DFT results

formula, symmetry, system, theory, remark, calculated band gap [eV], measured
(001) MoAlB MAB phase surface, No. 63, film 6.2 angstroms in thickness, vdW-DF, -, 0.0, "bulk MoAlB (Cmcm): band gap = 0 eV (metallic, no gap)"
In6Ga2Se6TeS, -, two-dimensional (2D) nanosheet, optB86b-vdW, -, 1.4, -
Li4In3GaSe8, No. 160, -, DFT-PBE, doubtful: the gap is so narrow that the bands may be crossed or inverted, 0.1, -
(100) AlPS4 surface, No. 82, film 5.5 angstroms in thickness, HSEsol, -, 4.0, -
(11-20) rhombohedral perovskite CsGeCl3 surface, -, film 7.7 angstroms in thickness, HSE06@PBE, -, 4.1, -
WMoSe3S, No. 156, -, PBE0@PBE, -, 1.8, -
(111) L12 ScIr3 surface, -, film 11.2 angstroms in thickness, DFT-PBEsol, -, 0.0, -
BaPbF2ClI, No. 6, -, WC, -, 3.3, -
hcp Pd, P63/mmc, "(0001) surface, 13.7 Å film", DFT-PBEsol, -, 0.0, "bulk Pd (Fm-3m): band gap = 0 eV (a metal, no gap)"
(110) Ru3Ag surface, No. 123, film 7.6 angstroms in thickness, PW91, -, 0.0, -
Al2S3, R-3c, "(10-10) surface, 7.0 Å film", DFT-HSE06, -, 3.2, bulk Al2S3 (P61): band gap = 4.1 eV
SnPbSi3Ge5, No. 1, -, HSE06@PBE, -, 0.7, -
3R-MoSSe, R3m, "sheet, 2 layers", DFT-HSE06, -, 1.2, "MoSSe (P3m1): band gap = 1.96 eV (film, 1 layer, 13 K, scanning tunnelling spectroscopy)"
BaPbMoWO8, No. 82, -, PBE0@PBE, -, 5.7, -
MgSn2Br6, No. 162, -, HSE06@PBE, -, 2.3, -
(11-20) PtAgCu3 surface, No. 160, film 8.2 angstroms in thickness, DFT-r2SCAN, -, 0.0, -
(11-20) MgGeN2 surface, No. 156, film 6.4 angstroms in thickness, DFT-PBEsol, -, 1.1, "MgGeN2 (Pna21): band gap = 4.28 eV (film, optical transmittance)"
(010) TiVO4 surface, No. 65, film 13.0 angstroms in thickness, BLYP, -, 0.0, -
ZrSi, No. 194, -, DFT-r2SCAN, -, 0.0, "ZrSi (B27, Pnma): band gap = 0 eV (metallic, no gap)"
(010) Ge5STe4 surface, No. 8, film 8.2 angstroms in thickness, DFT-PBE, -, 0.6, -
corundum-type In2O3, -, -, r2SCAN+D4, -, 1.8, optical gap = 3.7 eV (corundum (α))
Ga2AlAs3, Imm2, "(100) surface, 8.1 Å film", PBEsol+D3(BJ), -, 1.1, -
Al3GaAs4, No. 215, -, DFT (LDA), -, 1.1, "Ga0.25Al0.75As (alloy, F-43m): band gap = 2.0 eV (300 K, indirect, Schottky barrier photoresponse)"
(11-20) GaBSb2 surface, No. 160, film 8.0 angstroms in thickness, PBEsol+D3(BJ), -, 0.3, -